First-principles data

| Formula | Space group | measured | Functional | Computed bandgap [eV] |
|---|---|---|---|---|
| KMnO4 | #52 | - | HSE06 hybrid DFT | 3.5 |
| LiMg2AlTe4 | I-42m | - | HSE06 hybrid DFT | 3.3 |
| SrO | #129 | SrO (Fm-3m): band gap 5.8 eV | r2SCANh | 4.7 |
| Bi2OS2 | #129 | optical gap 0.99 eV (from a Tauc plot that assumes a direct transition, at an unstated temperature, by diffuse reflectance, on a powder) | HSE06 hybrid DFT | 1.3 |